Simulation summary

Calculations on tetragonal YNi2Si2 in I4/mmm with r²SCAN+rVV10 yield a calculated band gap of 0.0 eV. With r2SCAN, we obtain for tetragonal Li3Sr4H12 in I4/mmm a volume of 11 Å³ per atom. With PBE, we obtain for Li3HS in Pm-3m a net magnetic moment of 0.0 μB per atom. With r2SCAN, we obtain for tetragonal BaRu2Sb2 in I4/mmm (spin polarisation off) a formation energy of -0.5 eV per atom. With r2SCAN, we obtain for MnPtGe2O6 in Cmmm a net magnetic moment of 0.0 μB per atom. Calculations on tetragonal Sc2CoAl4Ge2 in I4/mmm with r2SCAN yield a net magnetic moment of 0.0 μB per atom. Calculations on trigonal TiV3Al2C2 in P3m1 with r2SCAN yield a density of 4.72 g/cm³, an energy above competing phases of 5 meV/atom, a cohesive energy of 5.77 eV/atom and a states at Fermi level of 0.52 per eV per atom. Calculations on tetragonal LiMnP in P4/nmm with r²SCAN+rVV10 yield a formation energy of -0.8 eV per atom. With HSE06, we obtain for Tl2AgVSe4 in Fddd a calculated least direct gap of 1.74 eV. Calculations on cubic MnFeCo2 in Fm-3m with PBE yield a density of 8.14 g/cm³, a cohesive energy of 4.76 eV/atom and a states at Fermi level of 0.49 per eV per atom. With r2SCAN, we obtain for monoclinic NiSiAs in P21/c a formation energy of -0.2 eV per atom. Calculations on rhombohedral Zr2Cu3Zn2 in R-3m with r2SCAN yield a formation energy of -0.2 eV per atom. With r2SCAN, we obtain for cubic Y13Ni6 in Im-3 a largest atomic moment of 0.73 μB, a magnetisation of 0.05 T, a size of the spin polarisation at Fermi level of 43 % and a lead of parallel spins over the best other order of 33 meV per magnetic atom. With r²SCAN+U+rVV10, we obtain for Cs2CuMnBr6 in Cmc21 a density of 4.70 g/cm³ and an energy above competing phases of 12 meV/atom. Calculations on cubic MgCdSn in F-43m with r2SCAN yield a volume of 25 Å³ per atom. Calculations on rock-salt hafnium nitride with PBE yield a shear modulus of 152 GPa and a Young's modulus of 383 GPa. Experiment gives it a shear modulus of 141 GPa (isotropic average) and a Young's modulus of 464 GPa (NaCl type). Calculations on orthorhombic Na2CuAs in Cmcm with r²SCANh yield a calculated least direct gap of 1.47 eV, a density of 3.69 g/cm³ and an energy above competing phases of -33 meV/atom. Calculations on hexagonal Cs2CeAt6 in P63mc with r²SCAN+rVV10 yield a net magnetic moment of 0.0 μB per atom. With HSE06, we obtain for triclinic BaBeGe2Te6 in P1 a calculated band gap of 1.2 eV. With r²SCAN+U, we obtain for Li2FeSiO4 in P-42m a formation energy of -2.5 eV per atom. With PBEsol, we obtain for rhombohedral Li17Sr2 in R-3m a formation energy of 0.0 eV per atom. With r2SCAN, we obtain for monoclinic Ba2Ir2CdIn3 in Cm a volume of 26 Å³ per atom. Calculations on cubic LiRh2O4 in Fd-3m with r2SCAN yield a bulk modulus of 125 GPa. With r²SCAN+rVV10, we obtain for tetragonal BiUTe in I4/mmm a net magnetic moment of 0.0 μB per atom. In the lab, BiUTe (P4/nmm) shows a saturation moment per atom of 0.7333 μB (single crystal, along c, 2 K, VSM magnetisation against field).